Computed values

Q: What does HSE03 give for KAgHgS2 (space group P-1, no. 2)?
A: The calculated band gap is 1.11 eV.

Task: estimate the PBEsol result for Cs2RbRhO6 (space group Fm-3m) (+2% biaxial strain in the (001) plane).
Answer: calculated band gap 0.00 eV

Task: estimate the r²SCAN result for Be2Zn2STe3 (space group Pmm2, no. 25) (at p = 1 GPa).
Answer: calculated band gap 1.96 eV

Q: What does HSE06 give for Cu2HgPbSe2Te2 (space group C2, no. 5) (uniaxial strain ε = -1% along [001])?
A: The calculated band gap is 0.00 eV.

Task: estimate the MVS result for LaTeSe2O (space group P4/nmm, no. 129) (under biaxial strain of +0.75% in the (001) plane).
Answer: calculated band gap 0.00 eV

Task: estimate the PBE0 result for In5P4Sb (space group I-4m2, no. 119) (uniaxial strain ε = -0.75% along [001]).
Answer: calculated band gap 1.34 eV

Task: estimate the r²SCAN result for Nb3Co2NiSi3 (space group P3m1) (+2% uniaxial strain along [0001], other dimensions held).
Answer: calculated band gap 0.00 eV

Q: What does HSEsol give for YScNb2Si2 (space group Ima2, no. 46)?
A: The calculated band gap is 0.00 eV.

Q: What does LDA give for Mo2Ni (space group I4/mcm, no. 140) (under biaxial strain of +0.8% in the (001) plane)?
A: The calculated band gap is 0.00 eV.

Q: What does MN15 give for C14H16Cu2N8S4 (space group P-1) (at 1.5 GPa)?
A: The calculated band gap is 3.40 eV.

Task: estimate the r²SCAN result for BaSrAu2Sn (space group Cm, no. 8).
Answer: calculated band gap 0.00 eV

Q: What does PBE0 give for Al7P6Sb (space group Cm, no. 8)?
A: The calculated band gap is 1.84 eV.

Task: estimate the r²SCAN result for ZrPtGe (space group Pnma, no. 62) (under biaxial strain of -1% in the (001) plane).
Answer: calculated band gap 0.00 eV

Q: What does PBEsol give for TaNb2VO10 (space group Cm, no. 8) (at p = 2 GPa)?
A: The calculated band gap is 1.19 eV.

Q: What does rVV10 give for UAg2 (space group Cmcm)?
A: The calculated band gap is 0.00 eV.

Task: estimate the PBEsol result for SrAg6Si2 (space group P4/mmm, no. 123) (fixed CaAg6Si2 cell).
Answer: calculated band gap 0.00 eV

Q: What does HSE06+D3 give for C22H24S2 (space group P-1, no. 2) (at p = 3 GPa)?
A: The calculated band gap is 3.18 eV.

Task: estimate the HSE06 result for Zr4HfSiN2 (space group P-6m2, no. 187).
Answer: calculated band gap 0.00 eV

Q: What does GW (G0W0 from HSE06) give for rock-salt SrO (space group Fm-3m)?
A: The calculated band gap is 5.64 eV.
Measurements on it find a band gap of 5.7 eV.

Q: What does r2SCAN+rVV10 give for Pd2Se3 (space group R-3m, no. 166) (at p = 1 GPa)?
A: The calculated band gap is 0.00 eV.

Task: estimate the PBE0-1/3 result for Ag2MnTeO6 (space group R3).
Answer: calculated band gap 4.04 eV

Task: estimate the MS-PBEl result for ZrNb3Se8 (space group R-3m) (+1.2% biaxial strain in the (0001) plane).
Answer: calculated band gap 0.00 eV

Q: What does HSE12s give for Sb4SSe5 (space group C2/m)?
A: The calculated band gap is 0.00 eV.

Q: What does LDA give for C4H12Br4CuN2 (space group C2/c, no. 15) (at p = 9 GPa)?
A: The calculated band gap is 0.28 eV.

Task: estimate the WC result for YZnPb (space group P6_3/mmc, no. 194) (under biaxial strain of -0.75% in the (11-20) plane).
Answer: calculated band gap 0.00 eV

Task: estimate the PBEsol+DMFT result for LuCoGaO4 (space group Cm, no. 8) (at p = 3 GPa).
Answer: calculated band gap 2.35 eV

Q: What does HSE06 give for 21H-SiC (space group P3m1) (+3% biaxial strain in the (0001) plane)?
A: The calculated band gap is 2.32 eV.
Experiment gives unstrained SiC (phase not stated) a band gap of 3.23 eV (one of several polytypes).

Task: estimate the PBEsol result for RuCo5 (space group Cmmm, no. 65).
Answer: calculated band gap 0.00 eV

Task: estimate the PBEsol result for Hf4Ti2SiGe3 (space group Amm2, no. 38).
Answer: calculated band gap 0.00 eV

Task: estimate the PBEsol+SOC result for aluminum monotelluride (AlTe) (space group Fm-3m, no. 225).
Answer: calculated band gap 0.00 eV

Task: estimate the DD-r2SCANH result for CsRbAgBi (space group P2_1/m, no. 11).
Answer: calculated band gap 1.62 eV

Q: What does r2SCAN+D3(BJ)-ATM give for C10H6N4O4 (space group Fmmm, no. 69) (at p = 1.5 GPa)?
A: The calculated band gap is 2.03 eV.